Simulation summary

HSEsol predicts that TiCr2TaC2 (P6_3/mmc, hexagonal) has a calculated band-gap energy of 0.00 eV.

HSE predicts that PbCd3S4 (Pm, monoclinic) (biaxial ε_∥ = +0.75%, (001) plane) has a calculated band-gap energy of 1.66 eV.

HSE gives CoSn8 (P-62m, hexagonal) a calculated band-gap energy of 0.00 eV.

OFR2 predicts that rhombohedral perovskite LaGaO3 has a calculated band-gap energy of 3.81 eV. In experiments on LaGaO3 (orthorhombic perovskite, Pnma), the band gap is 4.4 eV.

mTASK predicts that alpha-Na2UO4 ([100]–[010] shear strain: +3%) has a calculated band-gap energy of 2.43 eV.

DFT-LDA predicts that HfScCu2Si2 (P2_1/m, monoclinic) (biaxial ε_∥ = +2.4%, (100) plane) has a calculated band-gap energy of 0.00 eV.

HSE06+D3(BJ) predicts that In2Al2Se3Te (Pm) has a calculated band-gap energy of 1.55 eV.

GGA-PBEsol gives MnFe (C2/m, monoclinic) a calculated band-gap energy of 0.00 eV.

r2SCAN0 gives C5FeO5 (C2/c) (at 2 GPa) a calculated band-gap energy of 5.72 eV.

HSE gives AgNaZnSiTe4 (I-4, tetragonal) (at the lattice parameters of AgCuZnSiTe4) a calculated band-gap energy of 1.41 eV.

GGA-PBEsol gives Ta7Mo (R-3m, rhombohedral) ([1-100] axis strained uniaxially by +2.4%) a calculated band-gap energy of 0.00 eV.

GGA-PBEsol gives MnPd4 (P-1, triclinic) (uniaxial strain ∥ [010]: +1%, transverse dimensions constant) a calculated band-gap energy of 0.00 eV.

evGW0@r2SCAN gives Sr2PdH4 (I4/mmm, tetragonal) a calculated band-gap energy of 1.26 eV.

N12-SX gives Cu2HgSnS4 (I-42m) (-3% biaxial strain in the (001) plane) a calculated band-gap energy of 0.85 eV. Experimentally, unstrained Cu2HgSnS4 (I-42m) has an optical gap of 0.9 eV (at an unstated temperature).

HSE gives Hf10PdPt (C2/m, monoclinic) (at the lattice parameters of Ti10PdPt) a calculated band-gap energy of 0.00 eV.

HSE predicts that Cu3SbTe4 (Fmm2, orthorhombic) (I-42m-type ordering) has a calculated band-gap energy of 0.00 eV.

DFT-LDA gives KCuSe (P6_3/mmc, hexagonal) a calculated band-gap energy of 0.30 eV.

MS0 gives LaYSbBi (R3m, rhombohedral) a calculated band-gap energy of 0.00 eV.

HSE gives Ti2NbCo6Ni3 (R3m, rhombohedral) (biaxial ε_∥ = -0.5%, (11-20) plane) a calculated band-gap energy of 0.00 eV.

PBEsol0 predicts that wurtzite-stannite Cu2CdSiS4 (+1.5% equibiaxial strain in (010), other strain components zero) has a calculated band-gap energy of 2.84 eV. Experiment gives unstrained Cu2CdSiS4 (orthorhombic, Pmn21) a band gap of 2.45 eV.

PBEsol+DMFT predicts that Ti3GaN (Cmcm, orthorhombic) has a calculated band-gap energy of 0.00 eV.

MGGAC predicts that Sn3Br4I2 (P-3m1) (-2% biaxial strain in the (0001) plane) has a calculated band-gap energy of 2.38 eV.

HSE predicts that GaAl2BN4 (Imm2, orthorhombic) has a calculated band-gap energy of 3.69 eV.

HSE predicts that Sc3CuSiS7 (P6_3, hexagonal) (remark: doubtful: the k-points may have missed a band edge, or a crossing of bands) has a calculated band-gap energy of 2.61 eV.